[r²SCAN] NiReO4 (P2/c): average volume per atom = 10.4 Å³ per atom
[r2SCANh] Li5Nb5WO18 (P3): average volume per atom = 10.8 Å³ per atom
[HSE] Cd2InSbS2 (Imm2): average volume per atom = 28.6 Å³ per atom
[GGA-PBEsol] AlTi4N3 (P63/mmc): average volume per atom = 11.1 Å³ per atom [measured: volume = 11.33 Å³/atom (diffraction)]
[r²SCAN] ScHfMn2Co4 (P4/mmm): average volume per atom = 13.5 Å³ per atom
[r²SCAN] La4OsCI2 (P-3m1): average volume per atom = 29.8 Å³ per atom
[r²SCAN] CaLaBeAl3Si4 (P3m1): average volume per atom = 20.8 Å³ per atom
[r2SCAN+D4] Bi6PoTe2 (P-3m1): average volume per atom = 34.9 Å³ per atom
[r²SCAN] NbCuGaAl (Pmmm): average volume per atom = 14.7 Å³ per atom
[r²SCAN] Mg3AlO2 (P63/mmc): average volume per atom = 12.4 Å³ per atom
[r2SCAN+rVV10] MgMnS2 (Pmn21): average volume per atom = 22.5 Å³ per atom
[GGA-PBEsol] ScNb2GeC (Cmcm): average volume per atom = 15.0 Å³ per atom
[r²SCAN] Ca6CBi2O (Fm-3m): average volume per atom = 23.9 Å³ per atom
[r²SCAN] Ba3Pb3Ti5GeO18 (Cm): average volume per atom = 13.1 Å³ per atom
[r2SCAN+U] Co3Cm5NbO13 (P21): average volume per atom = 12.8 Å³ per atom
[r²SCAN] PdAuAl2 (Fm-3m): average volume per atom = 15.0 Å³ per atom
[rev-vdW-DF2] BiRuTe (P21/c): average volume per atom = 23.7 Å³ per atom
[r²SCAN] Li3Mn3Sn2 (P-3m1): average volume per atom = 17.4 Å³ per atom
[r²SCAN] Sm3Si6N11 (P4bm): average volume per atom = 12.2 Å³ per atom
[rev-vdW-DF2] AuPS4 (P-1): average volume per atom = 25.4 Å³ per atom [measured: volume = 26.50 Å³/atom (diffraction)]
[r²SCAN] Zn2SnSiN4 (Pc): average volume per atom = 11.8 Å³ per atom
[B3LYP] BaAu2O4 (I41/a): average volume per atom = 15.9 Å³ per atom [measured: volume = 15.14 Å³/atom (diffraction)]
[HSE] LaPaO4 (I41/amd): average volume per atom = 13.8 Å³ per atom
[r²SCAN] VMn2Co3Ge3 (Amm2): average volume per atom = 13.1 Å³ per atom